Compound, Symmetry, System, experiment, Method, Remark, Result
hexagonal AuScCa, No. 189, -, -, GGA-PBEsol, -, electronic DOS in a window of about ±0.2 eV centered on the Fermi energy 1.088 states/eV per atom
hexagonal ordered Hf0.5Zr0.5B2, No. 191, "(10-10) biaxial strain, ε = -3%", -, HISS, -, electronic DOS in a window of about ±0.2 eV centered on the Fermi energy 0.084 states/eV per atom; E_strained − E_unstrained 40.65 meV per atom; average of the two in-plane principal stresses (tension taken as positive) -22.95 GPa
trigonal Cd3Au4Ti2, No. 164, -, -, HSEsol, -, electronic DOS in a window of about ±0.2 eV centered on the Fermi energy 0.443 states/eV per atom
tetragonal AlPd7, No. 139, with the lattice vectors of Ag7Al, -, OFR2, -, electronic DOS in a window of about ±0.2 eV centered on the Fermi energy 1.304 states/eV per atom
trigonal SnGeSe3, No. 162, -, -, r²SCAN, -, electronic DOS in a window of about ±0.2 eV centered on the Fermi energy 0.401 states/eV per atom
trigonal InPdAu2Co, No. 156, -, -, GGA-PBEsol, -, electronic DOS in a window of about ±0.2 eV centered on the Fermi energy 0.983 states/eV per atom; spin polarization P close to the Fermi level -62.03 %; maximum spin magnetic moment on a single atom 1.442 μB
YRu, P63/mmc, -, -, r²SCAN, -, electronic DOS in a window of about ±0.2 eV centered on the Fermi energy 0.380 states/eV per atom; average Fermi velocity 7.170 10⁵ m/s; G_H 40.24 GPa; VRH Young's modulus 107.0 GPa; energy relative to the CsCl-type phase 7.91 meV per atom; VRH Poisson's ratio 0.330
Co2MnNi6, C2/m, -, -, MS-B86bl, -, electronic DOS in a window of about ±0.2 eV centered on the Fermi energy 0.752 states/eV per atom; spin polarization P close to the Fermi level -57.41 %; maximum spin magnetic moment on a single atom 3.407 μB
rhombohedral In3Se4, No. 166, -, -, optB86b-vdW, -, electronic DOS in a window of about ±0.2 eV centered on the Fermi energy 0.168 states/eV per atom
tetragonal CuPdAsO, No. 129, "(001) biaxial strain, ε = +0.75%", -, GGA-PBEsol, -, electronic DOS in a window of about ±0.2 eV centered on the Fermi energy 0.525 states/eV per atom; E_strained − E_unstrained 0.936 meV per atom; average of the two in-plane principal stresses (tension taken as positive) 1.514 GPa
hexagonal Rh3CaGe2, No. 191, -1% [0001] uniaxial strain, -, r²SCAN, "doubtful: the k-mesh, or the interpolation on it, may be too coarse", electronic DOS in a window of about ±0.2 eV centered on the Fermi energy 0.294 states/eV per atom
tetragonal Au6PtAg, No. 139, "(110) biaxial strain, ε = +1.5%", -, OFR2, doubtful, electronic DOS in a window of about ±0.2 eV centered on the Fermi energy 0.308 states/eV per atom
CdIn7, Fm-3m, -, -, GGA-PBEsol, doubtful, electronic DOS in a window of about ±0.2 eV centered on the Fermi energy 0.362 states/eV per atom
tetragonal GaCo4Fe3, No. 123, -, -, mBEEF, -, electronic DOS in a window of about ±0.2 eV centered on the Fermi energy 0.213 states/eV per atom; spin polarization P close to the Fermi level 51.95 %; maximum spin magnetic moment on a single atom 2.948 μB
Zr4N3, C2/m, -, -, r²SCAN, -, electronic DOS in a window of about ±0.2 eV centered on the Fermi energy 0.359 states/eV per atom; G_H 112.2 GPa; VRH Young's modulus 285.8 GPa; VRH Poisson's ratio 0.273; v_L (polycrystal) 7.185 km/s; S-wave velocity of the polycrystalline material 4.014 km/s
hexagonal CuNiBa2As2, No. 187, -, -, r²SCAN, -, electronic DOS in a window of about ±0.2 eV centered on the Fermi energy 0.516 states/eV per atom
tetragonal Ag2Pd5Te, No. 107, +1.2% [001] uniaxial strain, -, mBEEF, -, electronic DOS in a window of about ±0.2 eV centered on the Fermi energy 0.447 states/eV per atom
monoclinic In2Zn2Au2Sc3, No. 8, -, -, r²SCAN+SOC, -, electronic DOS in a window of about ±0.2 eV centered on the Fermi energy 0.491 states/eV per atom
tetragonal Pb2Ag2Sr, No. 129, -, -, HSE, doubtful, electronic DOS in a window of about ±0.2 eV centered on the Fermi energy 0.482 states/eV per atom
rhombohedral CrMo2Zr2C5, No. 160, "+2% uniaxial deformation along [0001], cell otherwise fixed", -, GGA-PBEsol, -, electronic DOS in a window of about ±0.2 eV centered on the Fermi energy 0.356 states/eV per atom; spin polarization P close to the Fermi level 16.30 %; maximum spin magnetic moment on a single atom 1.701 μB; E_strained − E_unstrained 5.780 meV per atom; uniaxial tensile stress (negative in compression) 8.762 GPa
Mn3Al2Ge, Cmmm, -, -, r²SCAN, -, electronic DOS in a window of about ±0.2 eV centered on the Fermi energy 0.428 states/eV per atom; spin polarization P close to the Fermi level -24.16 %; maximum spin magnetic moment on a single atom 2.830 μB; orbital magnetic moment of the most magnetic element 0.017 μB
cubic GaPdCr6, No. 200, -, -, PBEsol+SOC, -, electronic DOS in a window of about ±0.2 eV centered on the Fermi energy 0.954 states/eV per atom
MnGe, P213, "+3% uniaxial strain along [001], other dimensions held", "unstrained MnGe (B20 cubic, P213): ordered moment = 1.83 μB (for Mn, 10 K, neutron powder diffraction)", HSE, -, electronic DOS in a window of about ±0.2 eV centered on the Fermi energy 0.438 states/eV per atom; spin polarization P close to the Fermi level -26.58 %; maximum spin magnetic moment on a single atom 3.300 μB
Ti2RhAl5, C2/m, -, -, r²SCAN, -, electronic DOS in a window of about ±0.2 eV centered on the Fermi energy 0.522 states/eV per atom; G_H 64.34 GPa; VRH Young's modulus 165.8 GPa; VRH Poisson's ratio 0.288; v_L (polycrystal) 6.927 km/s; S-wave velocity of the polycrystalline material 3.779 km/s
hexagonal CuPtBa2Sb2, No. 187, "(0001) biaxial strain, ε = +1.5%", -, GGA-PBEsol, -, electronic DOS in a window of about ±0.2 eV centered on the Fermi energy 0.498 states/eV per atom; E_strained − E_unstrained 6.086 meV per atom; average of the two in-plane principal stresses (tension taken as positive) 2.211 GPa
hexagonal TaN, No. 186, -, -, GGA-PBEsol, -, electronic DOS in a window of about ±0.2 eV centered on the Fermi energy 0.225 states/eV per atom; energy relative to the WC-type phase 450.9 meV per atom
rhombohedral Ag2CaLi2P2, No. 166, "(10-10) biaxial strain, ε = -2.4%", -, GGA-PBEsol, -, electronic DOS in a window of about ±0.2 eV centered on the Fermi energy 0.125 states/eV per atom; E_strained − E_unstrained 7.549 meV per atom; average of the two in-plane principal stresses (tension taken as positive) -2.962 GPa
Nb2CoIr, Pmn21, -, -, r²SCAN, -, electronic DOS in a window of about ±0.2 eV centered on the Fermi energy 0.545 states/eV per atom
tetragonal PdCuN2, No. 122, -, -, AM05, -, electronic DOS in a window of about ±0.2 eV centered on the Fermi energy 0.683 states/eV per atom
HfWSe4, P2/m, -, -, DFT-LDA, -, electronic DOS in a window of about ±0.2 eV centered on the Fermi energy 0.537 states/eV per atom
CrIrGa, P3m1, -, -, r²SCAN+SOC, -, electronic DOS in a window of about ±0.2 eV centered on the Fermi energy 0.563 states/eV per atom; maximum spin magnetic moment on a single atom 3.399 μB; maximum absolute m_orb over all atomic sites 0.061 μB
tetragonal Ga2Ag2Eu, No. 139, -, -, PBEsol+U+SOC, -, electronic DOS in a window of about ±0.2 eV centered on the Fermi energy 0.597 states/eV per atom; maximum spin magnetic moment on a single atom 6.699 μB; maximum absolute m_orb over all atomic sites 0.056 μB